With GW (G₀W₀@PBE), we obtain for Ga₂S₂Se (space group Imm2) (-1.2% biaxial strain in the (100) plane) a calculated band gap E_g of 1.64 eV.

With LDA, we obtain for ordered Zr₀.₂₅Ti₀.₇₅O₂ (space group P1) (on the lattice of Hf3ZrO8) a calculated band gap E_g of 2.35 eV.

With PBE, we obtain for W₃ZrGeSi₇ (space group I4mm) (on the lattice of W3MoGeSi7) a calculated band gap E_g of 0.00 eV.

With r²SCAN, we obtain for SrMnCO₂ (space group Pmmm) (+2% uniaxial strain along [100]) a calculated band gap E_g of 0.00 eV.

Calculations on Mg₂PBr (space group R3m) (-1% biaxial strain in the (11-20) plane) with GW (G₀W₀@PBE) yield a calculated band gap E_g of 1.30 eV.

With PBE, we obtain for RbCuMnN₂ (space group P4̄m2) (at 6 GPa) a calculated band gap E_g of 0.00 eV.

Calculations on BN (space group Fmm2) with r²SCAN+rVV10 yield a calculated band gap E_g of 3.86 eV. As measured, BN (hexagonal, P63/mmc) has a band gap of 5.8 eV (direct).

Calculations on Al₃As₂Sb (space group P3m1) (-3% biaxial strain in the (11-20) plane) with r²SCAN yield a calculated band gap E_g of 0.66 eV.

Calculations on Al2AsSb (space group P3m1) with SCAN yield a calculated band gap E_g of 0.75 eV.

Calculations on ordered Si₂.₅Ge₀.₅N₄ (space group Pm) with HSE06@PBE yield a calculated band gap E_g of 5.63 eV.

With PBEsol, we obtain for ScAlN2 (space group P3m1) (-3.6% uniaxial strain along [11-20], other dimensions held) a calculated band gap E_g of 3.14 eV.

Calculations on hexagonal WN (space group P6̄m2) with PBEsol yield a calculated band gap E_g of 0.00 eV.

Calculations on CoAuIn₅Sn (space group P4mm) (at 1.5 GPa) with r²SCAN yield a calculated band gap E_g of 0.00 eV.

Calculations on LiCuBi₂S₆ (space group R3) (-1.2% biaxial strain in the (0001) plane) with revPBE yield a calculated band gap E_g of 0.00 eV.

Calculations on OsRuAs₄ (space group P2/m) (+1.5% uniaxial strain along [001], other dimensions held) with PBEsol yield a calculated band gap E_g of 0.39 eV.

Calculations on LaPbP (space group P-6m2) with r²SCAN yield a calculated band gap E_g of 0.00 eV.

Calculations on a sheet of SnIn2Te4 with r²SCAN yield a calculated band gap E_g of 0.00 eV.

Calculations on In₃Ga₂Al₃P₈ (space group Cm) (-1.5% biaxial strain in the (001) plane) with PBE0@PBE yield a calculated band gap E_g of 2.56 eV.

With HSE06@PBE, we obtain for ZnSnO₃ (space group R32) (-1.2% biaxial strain in the (0001) plane) a calculated band gap E_g of 2.82 eV. Measurements on unstrained ZnSnO3 (R-3) find an optical gap of 3.7 eV (at an unstated temperature, by optical absorption).

With LDA, we obtain for 3C-GaP a calculated band gap E_g of 1.39 eV. In the lab, it shows a band gap of 2.25 eV (zincblende, indirect).

With HSE06, we obtain for PbSe (space group F-43m) a calculated band gap E_g of 1.09 eV. Experimentally, PbSe (phase not stated) has a band gap of 0.27 eV (bulk).

With PBEsol, we obtain for Hg4PTe2Br (space group Pmm2) (on the lattice of Cd4PTe2Br) a calculated band gap E_g of 0.00 eV.

With PW91, we obtain for Si₃CGe₂ (space group Imm2) (+2% uniaxial strain along [010], other dimensions held) a calculated band gap E_g of 0.00 eV.

Calculations on alpha-CaF₂ with HSE06 yield a calculated band gap E_g of 9.43 eV. Experimentally, it has a band gap of 12.6 eV.

With GLLB-SC, we obtain for Cu₂TaNbO₆ (space group R3) (at 6 GPa) a calculated band gap E_g of 2.24 eV.

With HSE06, we obtain for ordered CdSe₀.₇₅Te₀.₂₅ (space group P3m1) a calculated band gap E_g of 0.97 eV.

Calculations on Hf₂Zr₂C₃N (space group R3̄m) (-1.2% biaxial strain in the (0001) plane) with r²SCAN yield a calculated band gap E_g of 0.00 eV.

Calculations on Sr₃PbF₈ (space group Pm3̄m) with rSCAN yield a calculated band gap E_g of 5.62 eV.

With AM05, we obtain for NaLiTa₂O₆ (space group R3) (-1% biaxial strain in the (10-10) plane) a calculated band gap E_g of 3.19 eV.

Calculations on NbBSi₂ (space group R3m) with SCAN yield a calculated band gap E_g of 0.00 eV.

Calculations on Zn2SnSiO6 (space group R3) (+2.25% shear strain between [0001] and [1-100]) with PBE0@PBE yield a calculated band gap E_g of 4.35 eV.

Calculations on LiBiHf₂O₆ (space group C2/m) (+1.6% biaxial strain in the (001) plane) with PW91 yield a calculated band gap E_g of 3.32 eV.